{"compound": "hexagonal iron monoxide", "space_group": "P6̄2m", "method": "r2SCAN+U", "volume [A^3/atom]": 10.2, "experimental value": "FeO (R-3m): volume = 10.04 Å³/atom (12 K, diffraction)"}
{"compound": "LiMo2S4F", "space_group": "R-3m", "method": "r2SCAN+rVV10", "volume [A^3/atom]": 16.2}
{"compound": "orthorhombic K₂NiO₂", "space_group": "Immm", "method": "r2SCAN+rVV10", "volume [A^3/atom]": 14.3, "experimental value": "K2NiO2 (I4/mmm): volume = 20.06 Å³/atom (diffraction)"}
{"compound": "rhombohedral Gd(NH₂)₃", "space_group": "R3̄c", "method": "r2SCAN+rVV10", "calculated min. direct gap [eV]": 3.71}
{"compound": "tetragonal NiCuHg₄", "space_group": "P4/mmm", "method": "DFT-r2SCAN", "shear modulus [GPa]": 30, "Young's modulus E [GPa]": 79}
{"compound": "Eu3PbO", "space_group": "Pm-3m", "method": "r2SCAN+U, with Eu²⁺ and U = 5 eV", "lowest empty 4f level in r2SCAN+U [eV]": 8.5, "position of the highest occupied 4f level (r2SCAN+U) [eV]": -1.8}
{"compound": "BaPdTe", "space_group": "F-43m", "method": "DFT-PBE", "E_form [eV/atom]": -1.02}
{"compound": "monoclinic FeInO₂(OH)₂", "space_group": "Cc", "method": "DFT-r2SCAN", "E_form [eV/atom]": -1.48}
{"compound": "monoclinic Cd₂(CN₂)F₂", "space_group": "P2/m", "method": "DFT-r2SCAN", "volume [A^3/atom]": 14.0}
{"compound": "orthorhombic ZrSiH", "space_group": "Cmcm", "method": "DFT-PBE", "shear modulus [GPa]": 49, "Young's modulus E [GPa]": 131}
{"compound": "hexagonal La₅Tl₃Br", "space_group": "P6₃/mcm", "method": "DFT-PBE", "net magnetization [μB/atom]": 0.00}
{"compound": "monoclinic LiAg₂BiNiO₅", "space_group": "C2/m", "method": "r2SCAN+U", "E_form [eV/atom]": -1.03}
{"compound": "ZnWN2", "space_group": "P63/mmc", "method": "DFT-r2SCAN", "calculated density [g/cm3]": 11.71, "cohesive energy (E_coh) [eV/atom]": 5.17}
{"compound": "orthorhombic TlCa₂LuO₅", "space_group": "Cmc2₁", "system": "NM calculation", "method": "DFT-r2SCAN", "volume [A^3/atom]": 13.9}
{"compound": "monoclinic Ca₂Mn₃O₈", "space_group": "C2/m", "system": "element: Mn", "method": "PBEsol+U+V (U and V by linear response)", "maximum local magnetic moment (PBEsol+U+V) [μB]": 2.81}
{"compound": "trigonal lithium zirconium nitride", "space_group": "P3̄m1", "method": "DD-RSH-CAM with spin-orbit coupling", "calculated E_gap [eV]": 3.09}
{"compound": "BaMg2MnS4", "space_group": "I-42m", "method": "DFT-r2SCAN", "net magnetization [μB/atom]": 0.00}
{"compound": "matlockite-type bismuth(III) oxyiodide", "method": "DFT-HSE06", "calculated min. direct gap [eV]": 2.60, "calculated band gap including spin-orbit coupling [eV]": 1.87, "experimental value": "smallest direct gap = 1.94 eV (298 K, optical absorption), band gap = 1.83 eV (tetragonal, powder, UV-vis diffuse reflectance)"}
{"compound": "monoclinic NaSbSe₂", "space_group": "Cc", "method": "r2SCAN+rVV10", "E_form [eV/atom]": -0.73}
{"compound": "monoclinic Sm₂Mo₂C₃", "space_group": "C2/m", "method": "DFT-r2SCAN", "volume [A^3/atom]": 15.7}
{"compound": "orthorhombic K₂Ag₂HfS₄", "space_group": "C222", "method": "DFT-HSE06", "calculated E_gap [eV]": 2.81}
{"compound": "Ag3Ni2F7", "space_group": "Amm2", "method": "r2SCAN+U", "decomposition energy (negative if stable) [meV/atom]": 22}
{"compound": "tetragonal Ba₂SiP₄", "space_group": "I4̄2d", "method": "DD-r2SCANH with spin-orbit coupling", "excess of the smallest direct bandgap over the fundamental bandgap at the DD-r2SCANH level [eV]": 0.38}
{"compound": "monoclinic KMnO₂", "space_group": "P2₁/m", "method": "r2SCANh", "calculated min. direct gap [eV]": 3.47, "calculated density [g/cm3]": 3.81}